Calculated properties

We ran r2SCAN on CuNdCsTe3 (Cmcm) and found that its formation energy is -1.11 eV/atom.

We ran r²SCAN+rVV10 on Nd5InTe4 (I4/m) and found that its formation energy is -1.51 eV/atom.

We ran r²SCAN+rVV10 on Hf2Na6O7 (C2/c) and found that its formation energy is -2.54 eV/atom.

When Ta3Si2N (P4132) is calculated with r2SCAN, the formation energy is -0.54 eV/atom.

We ran r2SCAN on spinel tricobalt tetraoxide and found that its formation energy is -1.36 eV/atom. In experiments on it, the formation enthalpy is -909.8 kJ/mol.

We ran PBEsol on Cu3Ni7 (R-3m) and found that its formation energy is 0.01 eV/atom.

We ran r2SCAN on Hf20BC4N15 (R3m) (spin-restricted) and found that its formation energy is -1.71 eV/atom.

When PbSb2O6-type SrSb2O6 (P-31m) is calculated with HSE06, the formation energy is -1.93 eV/atom.

We ran r2SCAN on IrAl7Ag8O16 (P-3m1) and found that its formation energy is -1.97 eV/atom.

We ran r2SCAN on IrCaB (Pnma) and found that its formation energy is -0.51 eV/atom.

We ran r2SCAN on Nb4W2Mo3 (P-3m1) and found that its formation energy is -0.12 eV/atom.

We ran LDA on IrMoTi2 (Fm-3m) and found that its formation energy is -0.66 eV/atom.